{"formula": "C18H10Cl2O2S2", "sg": "P-1", "xc": "PET-MAD-S 1.6+D3(BJ) (machine-learned potential)", "volume [Å³/atom]": 11.1, "measured": "volume 11.20 Å³/atom (130 K, diffraction)"}
{"formula": "Sr2TiRuO6", "sg": "Fm-3m, No. 225", "xc": "HSE06", "volume [Å³/atom]": 11.9}
{"formula": "C7H8As2O2", "sg": "Cc, No. 9", "xc": "rVV10", "volume [Å³/atom]": 10.9}
{"formula": "NiAl3", "sg": "Pmmm, No. 47", "case": "biaxial ε∥ = -1.6%, (010) plane", "xc": "r²SCAN", "volume [Å³/atom]": 13.5}
{"formula": "HfSiO4", "sg": "F-43m, No. 216", "case": "ε_[110] = -1.2%, uniaxial", "xc": "MACE-MPA-0 (machine-learned potential)", "volume [Å³/atom]": 23.3, "measured": "unstrained HfSiO4 (I41/amd): volume 10.73 Å³/atom (diffraction)"}
{"formula": "Nb2WAl", "sg": "P4/mmm, No. 123", "xc": "SCAN", "volume [Å³/atom]": 16.8}
{"formula": "PtZn7Cd", "sg": "Fmm2, No. 42", "xc": "MACE-MPA-0 (machine-learned potential)", "volume [Å³/atom]": 15.3}
{"formula": "C6H7NO3", "sg": "P2_1/m, No. 11", "case": "at 6 GPa", "xc": "PET-OMAD-S+D3(BJ) (machine-learned potential)", "volume [Å³/atom]": 7.1, "measured": "C6H7NO3 (P21/m) at ambient pressure: volume 9.54 Å³/atom (200 K, diffraction)"}
{"formula": "AlB3N3As", "sg": "P-6m2, No. 187", "xc": "LDA", "volume [Å³/atom]": 13.5}
{"formula": "CsGeSb", "sg": "P63mc", "xc": "MACE-MPA-0 (machine-learned potential)", "volume [Å³/atom]": 35.9}
{"formula": "D022 NbPd3", "case": "at 8 GPa", "xc": "PBEsol", "volume [Å³/atom]": 14.5, "measured": "NbPd3 (I4/mmm) at ambient pressure: volume 15.01 Å³/atom (diffraction)"}
{"formula": "MnRu4Pb3", "sg": "I4/mmm, No. 139", "xc": "r²SCAN", "volume [Å³/atom]": 17.0}
{"formula": "Mg2Fe3In", "sg": "R-3m, No. 166", "xc": "LDA", "volume [Å³/atom]": 14.8}
{"formula": "Rh7Ni2", "sg": "P-31m, No. 162", "xc": "r²SCAN+rVV10", "volume [Å³/atom]": 13.1}
{"formula": "TaGe2", "sg": "P6222", "xc": "PBEsol", "volume [Å³/atom]": 15.8, "measured": "volume 15.79 Å³/atom (diffraction)"}
{"formula": "Nb7Mo", "sg": "P4/mmm, No. 123", "case": "biaxial ε∥ = -0.75%, (110) plane", "xc": "PBEsol", "volume [Å³/atom]": 17.1}
{"formula": "Sn3GeSi2", "sg": "I-4m2, No. 119", "xc": "PBEsol", "remark": "doubtful: it relaxed to a cell whose proportions differ from the given one's by over 8%", "volume [Å³/atom]": 27.4}
{"formula": "Ta2MoO6", "sg": "P-31m, No. 162", "xc": "PBEsol+U", "volume [Å³/atom]": 11.8}
{"formula": "Ge2SnSSe2", "sg": "C2", "case": "C2 order with 56% unlike pairs", "xc": "r²SCAN", "volume [Å³/atom]": 24.3}
{"formula": "La10Ag8ZnPt", "sg": "I4/mmm, No. 139", "xc": "r²SCAN", "volume [Å³/atom]": 27.3}
{"formula": "NbRh5", "sg": "Cmmm", "case": "-2.4% biaxial strain in the (010) plane", "xc": "MACE-MPA-0 (machine-learned potential)", "volume [Å³/atom]": 14.4}
{"formula": "ordered Cd0.5Hg0.5S0.5Se0.5", "sg": "P222_1, No. 17", "xc": "r²SCAN", "volume [Å³/atom]": 27.5}
{"formula": "FeBiO", "sg": "R-3m", "xc": "PBEsol", "remark": "doubtful: it relaxed to a cell whose proportions differ from the given one's by over 8%", "volume [Å³/atom]": 16.7}
{"formula": "V3CP", "sg": "Cmcm", "case": "+1% biaxial strain in the (001) plane", "xc": "PET-OMat-S (machine-learned potential)", "volume [Å³/atom]": 11.5}
{"formula": "TiAg8", "sg": "I4/mmm, No. 139", "xc": "LDA", "volume [Å³/atom]": 16.1}
{"formula": "HfZrAg", "sg": "I4mm, No. 107", "xc": "r²SCAN", "volume [Å³/atom]": 20.8}
{"formula": "ordered Cd0.2Hg0.4Zn0.4S", "sg": "R3m, No. 160", "case": "at 2 GPa", "xc": "Stillinger-Weber (force field)", "volume [Å³/atom]": 22.3}
{"formula": "Pb2LaNbO6", "sg": "C2/m", "xc": "PBEsol", "volume [Å³/atom]": 15.2}
{"formula": "SrAg6F8", "sg": "R-3", "xc": "r²SCAN", "volume [Å³/atom]": 15.6}
{"formula": "MgIn2Se2Te2", "sg": "C2, No. 5", "xc": "HSE06", "volume [Å³/atom]": 32.7}
{"formula": "ordered Cd0.25Zn0.75S0.625Te0.375", "sg": "P3m1, No. 156", "xc": "Stillinger-Weber (force field)", "volume [Å³/atom]": 24.2}
{"formula": "CsTlSnF6", "sg": "P312, No. 149", "xc": "PBEsol", "volume [Å³/atom]": 23.1}